DFT results

Crystal, Space group, Case, Functional, Remark, Result, measured
Br5 Na2 S1 Ta1, "I4mm, tetragonal", -, r2SCAN meta-GGA, doubtful, average electron effective mass 1.11 m₀, -
Al3 Ga1 N4, "P3m1, trigonal", pressurized to 15 GPa, r2SCAN meta-GGA, -, lowest q = 0 optical phonon frequency ν_opt (minus sign if imaginary) 134.1 cm^-1; lattice thermal conductivity (κxx + κyy + κzz)/3 at room temperature 206.5 W/(m·K); in-plane (⊥ c) lattice thermal conductivity at room temperature 253.4 W/(m·K); κph ∥ c at room temperature 112.6 W/(m·K); Tr(κL)/3 at room temperature with zero isotopic mass variance 217.2 W/(m·K), -
AgGaSe2, P-4m2, -, SevenNet-l3i5 (machine-learned potential), -, volume per atom 25.8 Å³ per atom, AgGaSe2 (I-42d): volume = 24.42 Å³/atom (diffraction)
Ga2 Li1 Rb1 S4, "I-4, tetragonal", -, GGA-PBEsol, without LO-TO splitting, highest Γ-point phonon frequency 359 cm^-1, -
L11 PtPd, R-3m, -, HSE03, -, calculated band gap Eg 0.00 eV, -
Fe3 Ga1, "Immm, orthorhombic", uniaxial [010] strain of +2%, LDA (VWN), -, magnetization M 1.66 Bohr magnetons per atom, -
Ag1 Cd2 Fe1, "P4/mmm, tetragonal", -, DFT-LDA, -, DOS near EF (about ±0.2 eV) 0.615 states/eV per atom; average Fermi velocity 4.811 10⁵ m/s; spin polarisation near the Fermi level -42.00 %; max. atomic spin moment ms 2.379 μ_B, -
La2AlNiO6, C2/m, -, HSE06 hybrid DFT, -, magnetization M 0.10 Bohr magnetons per atom, -
CuAu-ordered GaAlAs2, P-4m2, at 4 GPa, DD-PBE0, -, calculated band gap Eg 1.76 eV, -
OsInO4, P21/c, -, r2SCAN meta-GGA, doubtful, ΔEf -1.37 eV per atom, -
Cu2VS4, P-42m, -, HSE06+D3(BJ), -, ΔEf -0.52 eV per atom, -
Co3 Lu1 Ti2, "P4/mmm, tetragonal", -, MS-PBEl, -, DOS near EF (about ±0.4 eV) 0.454 states/eV per atom; spin polarisation near the Fermi level 53.26 %; max. atomic spin moment ms 1.257 μ_B, -